With rVV10, we obtain for C17H22B10 (P-1) (at 2 GPa) (remark: doubtful: the cell isn't fully relaxed) a calculated energy gap of 1.72 eV.
With evGW0@r2SCAN, we obtain for ordered In0.75Al0.25As0.5Sb0.5 (No. 115) a calculated energy gap of 0.62 eV.
With PBEsol+SOC, we obtain for K2CeF6 (No. 189) a calculated energy gap of 2.21 eV.
With PBEsol+D3, we obtain for ordered Ga0.5Al0.5P0.25As0.75 (No. 156) a calculated energy gap of 1.17 eV.
With GW (G0W0@r2SCAN), we obtain for ZrTeSe4 (C2/m) a calculated energy gap of 1.03 eV.
Calculations on Ta2VMo5 (No. 139) with r2SCAN+SOC yield a calculated energy gap of 0.00 eV.
Calculations on BaAuCu2 (R-3m) with HSE yield a calculated energy gap of 0.00 eV.
With HSE, we obtain for Nb3MoAl2C2 (No. 156) a calculated energy gap of 0.00 eV.
With HSE, we obtain for HfN (No. 189) a calculated energy gap of 0.00 eV. In the lab, HfN (Fm-3m) shows a band gap of 0 eV (a metal, no gap).
Calculations on ordered Mg0.25Hg0.75Se0.5Te0.5 (No. 35) with r2SCANh yield a calculated energy gap of 0.68 eV.
With HSE12s, we obtain for Hf5Ru4Co (No. 123) a calculated energy gap of 0.00 eV.
With DFT-LDA, we obtain for Rh8Au (No. 139) (biaxially strained by -3% in the (001) plane) a calculated energy gap of 0.00 eV.
With r2SCAN-L, we obtain for Ni5Cu3In4 (P3m1) (on the lattice of Ni5Ag3In4) a calculated energy gap of 0.00 eV.
Calculations on Fe3CoMn2 (No. 12) (+1.6% equibiaxial strain in (001), other strain components zero) with HSEsol yield a calculated energy gap of 0.00 eV.
Calculations on Ti3Ru5Al2 (No. 123) with r²SCAN yield a calculated energy gap of 0.00 eV.
Calculations on PuSe2 (No. 129) (biaxially strained by +1% in the (001) plane) with TASK yield a calculated energy gap of 0.00 eV.
Calculations on YPt2B2C (No. 139) (under uniaxial strain of -1% in the [001] direction) with HISS+SOC yield a calculated energy gap of 0.00 eV. As measured, unstrained YPt2B2C (LuNi2B2C type, I4/mmm) has a band gap of 0 eV (a metal, no gap).
Calculations on KAg2PCl6 (R3) (+2% biaxial strain in the (0001) plane) with r²SCAN yield a calculated energy gap of 2.94 eV.
With TPSS, we obtain for Ca2NCl (No. 166) (strained +4.5% in shear between [1-100] and [11-20]) a calculated energy gap of 2.26 eV.
Calculations on Pb3Nb2O8 (No. 166) (fixed Ba3Nb2O8 cell) with HSE yield a calculated energy gap of 4.36 eV. Measurements on unstrained Pb3Nb2O8 (phase not stated) find a band gap of 2.72 eV.
Calculations on Nb3In (Pm-3n) (+2% biaxial strain in the (001) plane) with GGA-PBEsol yield a calculated energy gap of 0.00 eV. Experimentally, unstrained Nb3In (Pm-3n) has a band gap of 0 eV (a metal, no gap).
Calculations on FePd3 (No. 59) (up-down-up-down spin configuration) with GGA-PBEsol yield a calculated energy gap of 0.00 eV. When FePd3 (Pm-3m) is measured, the band gap is 0 eV (a metal, no gap).
With MS2, we obtain for Cu6TaVTe8 (No. 115) a calculated energy gap of 0.91 eV.
Calculations on Lu3ScHfN4 (Cm) (+3% shear strain between [010] and [100]) with WC yield a calculated energy gap of 0.00 eV.
With optPBE-vdW, we obtain for BaPdRhGe2 (No. 22) (external pressure of 1.5 GPa) a calculated energy gap of 0.00 eV.
Calculations on α-Mg2C3 (external pressure of 3 GPa) with r²SCAN yield a calculated energy gap of 1.95 eV.
With TPSS, we obtain for Y2Hg2In (No. 127) a calculated energy gap of 0.00 eV.
With r²SCAN, we obtain for GdHgGa (No. 194) a calculated energy gap of 0.00 eV.
Calculations on C40 TaSi2 (P6422) with HSE12s yield a calculated energy gap of 0.00 eV. As measured, it has a band gap of 0 eV (a metal, no gap).
Calculations on Sc2STe2 (No. 166) with r2SCAN+rVV10 (remark: doubtful: the gap is so narrow that the bands may be crossed or inverted) yield a calculated energy gap of 0.12 eV.
With evGW0@r2SCAN, we obtain for ordered KPt2Se0.5S2.5 (No. 8) (fixed Rb2Pt4SeS5 cell) a calculated energy gap of 2.28 eV.
With MS2, we obtain for CuGaOSe (No. 156) (external pressure of 5 GPa) a calculated energy gap of 0.00 eV.